AgCrS2 (space group #160), -4.5% isotropic strain within the (0001) plane by GGA-PBEsol → cell length a 3.318 Å, c-axis lattice parameter 20.73 Å, density 5.643 g/cm^3, average nearest-neighbor distance ⟨dNN⟩ 2.347 Å, smallest first-neighbour distance of sulfur 2.316 Å, longest S bond length in the first coordination shell 2.651 Å; vs observed: unstrained AgCrS2 (trigonal layered R3m): a = 3.499, c = 20.549 Å (ceramic, 300 K, powder XRD)
WNbIr2Co4 (space group #38) by LDA → electronic DOS in a window of about ±0.2 eV centered on the Fermi energy 0.812 states/eV per atom, maximum site-projected spin moment 0.000 Bohr magnetons
ZrTiO4 (space group P2/c) by GGA-PBEsol (remark: without LO-TO splitting) → ω_max(Γ) 801 cm⁻¹; vs observed: ZrTiO4 (zirconium titanate, Zr/Ti disordered, Pbcn): highest zone-centre phonon 790 cm⁻¹ (powder, Raman spectroscopy)
BiSbSTe2 (space group #8), -1.6% isotropic strain within the (100) plane by PET-OMat-S+D3(BJ) (machine-learned potential) → volume per atom 29 A^3/atom